Computed values

Compound & Symmetry & System & Theory & Remark & Result & measured \\
\hline
LiO & P-62m & - & HSE06+BSE & - & binding energy of the lowest direct exciton 3.353 eV & - \\
BN & F-43m & - & HSE06+BSE & - & binding energy of the lowest direct exciton 0.338 eV; energy of the lowest bright exciton 9.977 eV; refractive index at 589 nm with excitons 2.197 & refractive index = 2.1 (zincblende); BN (hexagonal, P63/mmc): exciton binding energy = 150 meV, or 0.15 eV (approximate) \\
MgMoO4 & I41/amd & - & HSE06+BSE & - & binding energy of the lowest direct exciton 1.858 eV; energy of the lowest bright exciton 3.688 eV; refractive index at 589 nm with excitons 1.982 & MgMoO4 (C2/m): refractive index = 1.83 (powder, at 589 nm, middle principal value, grain immersion in white light) \\
SrPbSn2O6 & R3 & -1.6% uniaxial strain along [0001] & HSE06+BSE & - & binding energy of the lowest direct exciton 0.469 eV; energy of the lowest bright exciton 3.342 eV; refractive index at 589 nm with excitons 2.246 & - \\
vacancy-ordered double perovskite Cs2HfBr6 & - & initial space group: Fm-3m & HSE06+BSE & - & binding energy of the lowest direct exciton 1.425 eV; energy of the lowest bright exciton 3.404 eV; refractive index at 589 nm with excitons 2.049 & - \\
KNO3 & R32 & - & HSE06+BSE & - & binding energy of the lowest direct exciton 5.044 eV & - \\
MoO3-II & P21/m & +1.5% biaxial strain in the (001) plane & HSE06+BSE & - & binding energy of the lowest direct exciton 1.396 eV; energy of the lowest bright exciton 3.676 eV; refractive index at 589 nm with excitons 2.422 & unstrained MoO3 (Pnma): refractive index = 2.3 \\
YHfNbO6 & P-31c & - & HSE06+BSE & - & binding energy of the lowest direct exciton 1.101 eV; energy of the lowest bright exciton 4.266 eV; refractive index at 589 nm with excitons 2.155 & - \\
CaHgF4 & P4/mmm & - & HSE06+BSE & - & binding energy of the lowest direct exciton 1.348 eV; refractive index at 589 nm with excitons 1.684 & - \\
ZnV2O6 & Amm2 & at 4 gigapascals & HSE06+BSE & - & binding energy of the lowest direct exciton 1.225 eV; energy of the lowest bright exciton 2.292 eV & - \\
InAl2B2N5 & Imm2 & - & HSE06+BSE & - & binding energy of the lowest direct exciton 0.420 eV; energy of the lowest bright exciton 2.967 eV; refractive index at 589 nm with excitons 2.341 & - \\
LuScAs2O8 & I-4m2 & [001]–[100] shear strain: +3% & HSE06+BSE & doubtful & binding energy of the lowest direct exciton 0.663 eV; refractive index at 589 nm with excitons 1.975 & - \\
CsSrCO3F & P-6m2 & (11-20) in-plane biaxial strain of -0.75% & HSE06+BSE & - & binding energy of the lowest direct exciton 1.920 eV; refractive index at 589 nm with excitons 1.665 & - \\
Rb2CdF4 & I4/mmm & - & HSE06+BSE & - & binding energy of the lowest direct exciton 1.744 eV; energy of the lowest bright exciton 5.193 eV; refractive index at 589 nm with excitons 1.525 & - \\
Li2TaNbO6 & P1 & - & HSE06+BSE & - & binding energy of the lowest direct exciton 1.239 eV; energy of the lowest bright exciton 4.194 eV; refractive index at 589 nm with excitons 2.120 & - \\
Na2Hf2O5 & C2/m & +1.5% strain along [100], no Poisson relaxation & HSE06+BSE & - & binding energy of the lowest direct exciton 0.713 eV; energy of the lowest bright exciton 4.334 eV; refractive index at 589 nm with excitons 1.830 & - \\